Calculated properties

| crystal | space group | system | experiment | theory | V/N [Å^3/atom] |
|---|---|---|---|---|---|
| CaNi5 | P6/mmm | - | - | r²SCAN | 13 |
| half-Heusler magnesium silver antimonide | - | - | MgAgSb (I-4c2): volume = 22.27 Å³/atom (diffraction) | r²SCAN | 23 |
| CuAu-ordered GaInSb2 | P-4m2 | - | - | r2SCANh | 32 |
| Ir7CrN16 | P1 | - | - | r²SCAN | 9 |
| LaGaTeO6 | P-31c | - | - | r²SCAN | 13 |
| Ni2LaSi | R-3m | - | volume = 17.63 Å³/atom (293 K, diffraction) | r²SCAN | 17 |
| NiAs-type SnPt | - | - | volume = 19.81 Å³/atom (diffraction) | r2SCAN+rVV10 | 20 |
| DyKS2 | R-3m | - | volume = 25.68 Å³/atom (294 K, diffraction) | r2SCAN+rVV10 | 25 |
| Sc24Ge8ON16 | P-6m2 | spin-paired calculation | - | r²SCAN | 14 |
| CdNi2La2 | P4/mbm | - | - | r2SCAN+rVV10 | 22 |
| SnNi8Zn7O16 | R-3m | - | - | HSE06 | 10 |
| HfAg2Br6 | R-3 | - | - | r2SCAN+D4 | 29 |
| Al2TeS2 | I41md | - | - | r2SCAN+rVV10 | 25 |
| CsDy2Ag3Te5 | Cmcm | - | volume = 30.92 Å³/atom (293 K, diffraction) | r2SCAN+rVV10 | 31 |
| ZnNd3O | Cmcm | - | - | r2SCAN+rVV10 | 23 |
| mercury(II) hydroxide fluoride | P212121 | - | volume = 12.59 Å³/atom (diffraction) | r2SCAN+rVV10 | 12 |
| Nb16MgSr7O32 | Cm | - | - | r2SCANh | 13 |
| indium(III) antimonide-I | - | - | volume = 34.12 Å³/atom (diffraction) | LDA | 34 |
| ZrHfPb2O6 | Cm | - | - | r²SCAN | 15 |
| Bi4SiSe7 | P-3m1 | - | - | r2SCAN+D4 | 28 |
| rutile germanium oxide | P42/mnm | - | volume = 9.22 Å³/atom (diffraction) | r2SCAN+U | 9 |
| vanadium disilicide | Fddd | - | VSi2 (P6422): volume = 12.82 Å³/atom (diffraction) | r²SCAN | 13 |
| lutetium tetraboride | P4/mbm | spin-paired calculation | - | r2SCAN+rVV10 | 10 |
| GaSnF5 | C2/c | - | - | r²SCAN | 14 |